Computed values

Crystal & Symmetry & Theory & Remark & Result & measured \\
\hline
Y$_2$Pt$_{10}$Zn$_3$Ga & Amm2 & PET-OMat-S (machine-learned potential) & - & G$_{VRH}$ 65.25 GPa; isotropic Young's modulus in the Voigt–Reuss–Hill (VRH) scheme 173.7 GPa; Poisson's ratio (Voigt–Reuss–Hill average) 0.331; longitudinal wave speed c$_L$ in a polycrystal 4.095 km/s; v$_t$ (polycrystal) 2.059 km/s; elastic Debye temperature θ$_D$ 272.0 K & - \\
YScAl$_4$ & Pmma & SevenNet-l3i5 (machine-learned potential) & - & G$_{VRH}$ 38.09 GPa; isotropic Young's modulus in the Voigt–Reuss–Hill (VRH) scheme 98.78 GPa; Poisson's ratio (Voigt–Reuss–Hill average) 0.297; longitudinal wave speed c$_L$ in a polycrystal 6.170 km/s; v$_t$ (polycrystal) 3.316 km/s; elastic Debye temperature θ$_D$ 410.8 K & - \\
cubic gallium(III) antimonide & - & DFT-LDA & - & G$_{VRH}$ 32.69 GPa; isotropic Young's modulus in the Voigt–Reuss–Hill (VRH) scheme 82.02 GPa; elastic stiffness constant C$_{11}$ 86.53 GPa; elastic stiffness constant C$_{12}$ 40.25 GPa; elastic stiffness constant C$_{44}$ 41.20 GPa; Poisson's ratio (Voigt–Reuss–Hill average) 0.255 & shear modulus 34.2 GPa (isotropic average of measured elastic constants), Young's modulus 76 GPa (sphalerite), C11 88.49 GPa (zincblende, single crystal, 298 K), C12 40.33 GPa (298 K, ultrasonic wave velocities), C44 43.25 GPa, Poisson's ratio 0.248 (isotropic average of measured elastic constants) \\
La3FeIn & Pm-3m & PET-OMat-S (machine-learned potential) & - & G$_{VRH}$ 9.99 GPa; isotropic Young's modulus in the Voigt–Reuss–Hill (VRH) scheme 27.52 GPa; elastic stiffness constant C$_{11}$ 47.39 GPa; elastic stiffness constant C$_{12}$ 32.35 GPa; elastic stiffness constant C$_{44}$ 12.08 GPa; Poisson's ratio (Voigt–Reuss–Hill average) 0.377 & - \\
NbGe$_2$O$_6$ & P$\bar{3}$1m & MACE-MPA-0 (machine-learned potential) & - & G$_{VRH}$ 99.62 GPa; isotropic Young's modulus in the Voigt–Reuss–Hill (VRH) scheme 253.9 GPa; elastic stiffness constant C$_{11}$ 333.5 GPa; elastic stiffness constant C$_{12}$ 142.4 GPa; elastic stiffness constant C$_{13}$ 127.4 GPa; elastic stiffness constant C$_{33}$ 246.8 GPa & - \\
RuMn2Al3 & P4/mmm & SevenNet-l3i5 (machine-learned potential) & - & G$_{VRH}$ 65.12 GPa; isotropic Young's modulus in the Voigt–Reuss–Hill (VRH) scheme 168.0 GPa; elastic stiffness constant C$_{11}$ 185.8 GPa; elastic stiffness constant C$_{12}$ 115.0 GPa; elastic stiffness constant C$_{13}$ 103.4 GPa; elastic stiffness constant C$_{33}$ 186.2 GPa & - \\
Hg$_2$SeTe & R3m & Stillinger-Weber (force field) & - & G$_{VRH}$ 16.03 GPa; isotropic Young's modulus in the Voigt–Reuss–Hill (VRH) scheme 43.12 GPa; elastic stiffness constant C$_{11}$ 69.62 GPa; elastic stiffness constant C$_{12}$ 35.93 GPa; elastic stiffness constant C$_{13}$ 33.35 GPa; elastic stiffness constant C$_{33}$ 72.67 GPa & - \\
Zr$_3$Ru$_2$Cu & Cmmm & PET-OMat-S (machine-learned potential) & - & G$_{VRH}$ 51.05 GPa; isotropic Young's modulus in the Voigt–Reuss–Hill (VRH) scheme 137.9 GPa; Poisson's ratio (Voigt–Reuss–Hill average) 0.351; longitudinal wave speed c$_L$ in a polycrystal 5.107 km/s; v$_t$ (polycrystal) 2.448 km/s; elastic Debye temperature θ$_D$ 315.5 K & - \\
Zn2STe & I-42d & PET-MAD-S 1.6+D3(BJ) (machine-learned potential) & - & G$_{VRH}$ 28.31 GPa; isotropic Young's modulus in the Voigt–Reuss–Hill (VRH) scheme 73.61 GPa; elastic stiffness constant C$_{11}$ 84.96 GPa; elastic stiffness constant C$_{12}$ 49.12 GPa; elastic stiffness constant C$_{13}$ 49.78 GPa; elastic stiffness constant C$_{33}$ 84.86 GPa & - \\
Mg$_6$Pd$_8$BiAs & P2/m & PET-OMAD-S (machine-learned potential) & - & G$_{VRH}$ 25.47 GPa; isotropic Young's modulus in the Voigt–Reuss–Hill (VRH) scheme 70.69 GPa; Poisson's ratio (Voigt–Reuss–Hill average) 0.388; longitudinal wave speed c$_L$ in a polycrystal 4.100 km/s; v$_t$ (polycrystal) 1.756 km/s; elastic Debye temperature θ$_D$ 234.0 K & - \\
Nb$_2$Cr$_3$Fe & R$\bar{3}$m & MACE-MPA-0 (machine-learned potential) & - & G$_{VRH}$ 67.60 GPa; isotropic Young's modulus in the Voigt–Reuss–Hill (VRH) scheme 180.4 GPa; elastic stiffness constant C$_{11}$ 271.8 GPa; elastic stiffness constant C$_{12}$ 146.5 GPa; elastic stiffness constant C$_{13}$ 126.0 GPa; elastic stiffness constant C$_{33}$ 289.9 GPa & - \\
Cs$_2$NiIClBr$_2$ & Pm & PET-OMat-S (machine-learned potential) & - & G$_{VRH}$ 4.73 GPa; isotropic Young's modulus in the Voigt–Reuss–Hill (VRH) scheme 11.87 GPa; Poisson's ratio (Voigt–Reuss–Hill average) 0.255; longitudinal wave speed c$_L$ in a polycrystal 2.027 km/s; v$_t$ (polycrystal) 1.163 km/s; elastic Debye temperature θ$_D$ 109.0 K & - \\
Cs$_2$NaBi & P6$_3$/mmc & PET-MAD-S 1.6 (machine-learned potential) & - & G$_{VRH}$ 8.98 GPa; isotropic Young's modulus in the Voigt–Reuss–Hill (VRH) scheme 20.86 GPa; elastic stiffness constant C$_{11}$ 26.55 GPa; elastic stiffness constant C$_{12}$ 4.22 GPa; elastic stiffness constant C$_{13}$ 4.55 GPa; elastic stiffness constant C$_{33}$ 15.32 GPa & - \\
Mo$_5$Co & Cmmm & MACE-MPA-0 (machine-learned potential) & - & G$_{VRH}$ 76.37 GPa; isotropic Young's modulus in the Voigt–Reuss–Hill (VRH) scheme 208.8 GPa; Poisson's ratio (Voigt–Reuss–Hill average) 0.367; longitudinal wave speed c$_L$ in a polycrystal 6.030 km/s; v$_t$ (polycrystal) 2.765 km/s; elastic Debye temperature θ$_D$ 376.8 K & - \\
Pt$_2$RhCoAl$_4$ & Cmmm & SevenNet-l3i5 (machine-learned potential) & - & G$_{VRH}$ 48.49 GPa; isotropic Young's modulus in the Voigt–Reuss–Hill (VRH) scheme 133.3 GPa; Poisson's ratio (Voigt–Reuss–Hill average) 0.374; longitudinal wave speed c$_L$ in a polycrystal 4.919 km/s; v$_t$ (polycrystal) 2.204 km/s; elastic Debye temperature θ$_D$ 309.2 K & - \\
Gd$_6$UO$_{12}$ & R$\bar{3}$ & DFT (PBEsol) & - & G$_{VRH}$ 59.65 GPa; isotropic Young's modulus in the Voigt–Reuss–Hill (VRH) scheme 157.0 GPa; elastic stiffness constant C$_{11}$ 226.5 GPa; elastic stiffness constant C$_{12}$ 121.3 GPa; elastic stiffness constant C$_{13}$ 88.34 GPa; elastic stiffness constant C$_{33}$ 233.3 GPa & - \\
BaSrHg$_2$P$_2$ & P$\bar{3}$m1 & MACE-MPA-0 (machine-learned potential) & - & G$_{VRH}$ 12.18 GPa; isotropic Young's modulus in the Voigt–Reuss–Hill (VRH) scheme 33.12 GPa; elastic stiffness constant C$_{11}$ 65.17 GPa; elastic stiffness constant C$_{12}$ 32.91 GPa; elastic stiffness constant C$_{13}$ 34.36 GPa; elastic stiffness constant C$_{33}$ 38.32 GPa & - \\
Pd$_6$AlSb & Amm2 & PET-OMAD-S (machine-learned potential) & - & G$_{VRH}$ 65.19 GPa; isotropic Young's modulus in the Voigt–Reuss–Hill (VRH) scheme 173.4 GPa; max. Γ phonon freq. (computed cell) 239.3 1/cm; energy relative to the P4/mmm ordering -2.141 meV per atom; Poisson's ratio (Voigt–Reuss–Hill average) 0.330; longitudinal wave speed c$_L$ in a polycrystal 4.859 km/s & - \\
LiVTe$_2$ & P6$_3$/mmc & PET-MAD-S 1.6 (machine-learned potential) & - & G$_{VRH}$ 36.35 GPa; isotropic Young's modulus in the Voigt–Reuss–Hill (VRH) scheme 87.81 GPa; elastic stiffness constant C$_{11}$ 115.2 GPa; elastic stiffness constant C$_{12}$ 22.57 GPa; elastic stiffness constant C$_{13}$ 26.99 GPa; elastic stiffness constant C$_{33}$ 74.64 GPa & - \\
MgAg$_3$ & Pmmn & PET-MAD-S 1.6 (machine-learned potential) & - & G$_{VRH}$ 28.35 GPa; isotropic Young's modulus in the Voigt–Reuss–Hill (VRH) scheme 75.38 GPa; Poisson's ratio (Voigt–Reuss–Hill average) 0.330; longitudinal wave speed c$_L$ in a polycrystal 3.682 km/s; v$_t$ (polycrystal) 1.856 km/s; elastic Debye temperature θ$_D$ 238.4 K & - \\
TiIrGe & P$\bar{6}$2m & MACE-MPA-0 (machine-learned potential) & - & G$_{VRH}$ 73.09 GPa; isotropic Young's modulus in the Voigt–Reuss–Hill (VRH) scheme 196.3 GPa; energy relative to the Pnma phase 34.58 meV per atom; Poisson's ratio (Voigt–Reuss–Hill average) 0.343; longitudinal wave speed c$_L$ in a polycrystal 5.204 km/s; v$_t$ (polycrystal) 2.547 km/s & - \\
Zn6SSe2Te3 & Pm & Stillinger-Weber (force field) & - & G$_{VRH}$ 32.62 GPa; isotropic Young's modulus in the Voigt–Reuss–Hill (VRH) scheme 86.08 GPa; Poisson's ratio (Voigt–Reuss–Hill average) 0.320; longitudinal wave speed c$_L$ in a polycrystal 4.809 km/s; v$_t$ (polycrystal) 2.477 km/s; elastic Debye temperature θ$_D$ 281.9 K & - \\
Pt$_2$PbSi$_2$ & P6$_3$/mmc & MACE-MPA-0 (machine-learned potential) & - & G$_{VRH}$ 26.41 GPa; isotropic Young's modulus in the Voigt–Reuss–Hill (VRH) scheme 73.16 GPa; elastic stiffness constant C$_{11}$ 123.8 GPa; elastic stiffness constant C$_{12}$ 92.02 GPa; elastic stiffness constant C$_{13}$ 91.95 GPa; elastic stiffness constant C$_{33}$ 166.8 GPa & - \\
CdZn$_6$Se$_7$ & R3m & PET-OMat-S (machine-learned potential) & - & G$_{VRH}$ 24.74 GPa; isotropic Young's modulus in the Voigt–Reuss–Hill (VRH) scheme 64.31 GPa; elastic stiffness constant C$_{11}$ 91.22 GPa; elastic stiffness constant C$_{12}$ 36.30 GPa; elastic stiffness constant C$_{13}$ 31.23 GPa; elastic stiffness constant C$_{33}$ 101.9 GPa & - \\
BaNbAs$_2$O$_8$ & P$\bar{3}$m1 & MACE-MPA-0 (machine-learned potential) & - & G$_{VRH}$ 28.46 GPa; isotropic Young's modulus in the Voigt–Reuss–Hill (VRH) scheme 72.88 GPa; elastic stiffness constant C$_{11}$ 105.9 GPa; elastic stiffness constant C$_{12}$ 48.06 GPa; elastic stiffness constant C$_{13}$ 32.59 GPa; elastic stiffness constant C$_{33}$ 73.33 GPa & - \\
Ti$_3$Co$_5$ & Cmmm & MACE-MPA-0 (machine-learned potential) & - & G$_{VRH}$ 77.64 GPa; isotropic Young's modulus in the Voigt–Reuss–Hill (VRH) scheme 203.5 GPa; Poisson's ratio (Voigt–Reuss–Hill average) 0.311; longitudinal wave speed c$_L$ in a polycrystal 6.187 km/s; v$_t$ (polycrystal) 3.243 km/s; elastic Debye temperature θ$_D$ 467.6 K & - \\
Ti$_2$MnIr$_2$CoAl$_2$ & P$\bar{4}$m2 & MACE-MPA-0 (machine-learned potential) & - & G$_{VRH}$ 90.81 GPa; isotropic Young's modulus in the Voigt–Reuss–Hill (VRH) scheme 234.5 GPa; elastic stiffness constant C$_{11}$ 332.8 GPa; elastic stiffness constant C$_{12}$ 84.81 GPa; elastic stiffness constant C$_{13}$ 152.9 GPa; elastic stiffness constant C$_{33}$ 241.5 GPa & - \\
Ba$_2$MnSeO$_6$ & P4/mmm & MACE-MPA-0 (machine-learned potential) & not the ground state & G$_{VRH}$ 69.07 GPa; isotropic Young's modulus in the Voigt–Reuss–Hill (VRH) scheme 170.3 GPa; elastic stiffness constant C$_{11}$ 206.7 GPa; elastic stiffness constant C$_{12}$ 79.30 GPa; elastic stiffness constant C$_{13}$ 65.64 GPa; elastic stiffness constant C$_{33}$ 141.6 GPa & - \\
SnZnS$_2$ & P3m1 & PET-MAD-S 1.6+D3(BJ) (machine-learned potential) & - & G$_{VRH}$ 19.38 GPa; isotropic Young's modulus in the Voigt–Reuss–Hill (VRH) scheme 48.65 GPa; elastic stiffness constant C$_{11}$ 88.61 GPa; elastic stiffness constant C$_{12}$ 36.47 GPa; elastic stiffness constant C$_{13}$ 11.63 GPa; elastic stiffness constant C$_{33}$ 38.03 GPa & - \\
NaAu$_3$ZrTe$_4$ & P$\bar{4}$2m & DFT (PBEsol) & - & G$_{VRH}$ 8.47 GPa; isotropic Young's modulus in the Voigt–Reuss–Hill (VRH) scheme 24.03 GPa; elastic stiffness constant C$_{11}$ 72.59 GPa; elastic stiffness constant C$_{12}$ 40.35 GPa; elastic stiffness constant C$_{13}$ 37.57 GPa & - \\
Ga$_2$Al$_2$BP$_5$ & R3m & GFN1-xTB (tight binding) & - & G$_{VRH}$ 39.22 GPa; isotropic Young's modulus in the Voigt–Reuss–Hill (VRH) scheme 101.3 GPa; elastic stiffness constant C$_{11}$ 132.1 GPa; elastic stiffness constant C$_{12}$ 60.51 GPa; elastic stiffness constant C$_{13}$ 43.94 GPa; elastic stiffness constant C$_{33}$ 167.1 GPa & - \\
Hf$_3$Co$_4$Ge$_4$ & Immm & PET-OMat-S (machine-learned potential) & - & G$_{VRH}$ 92.85 GPa; isotropic Young's modulus in the Voigt–Reuss–Hill (VRH) scheme 235.3 GPa; Poisson's ratio (Voigt–Reuss–Hill average) 0.267; longitudinal wave speed c$_L$ in a polycrystal 5.194 km/s; v$_t$ (polycrystal) 2.928 km/s; elastic Debye temperature θ$_D$ 395.0 K & - \\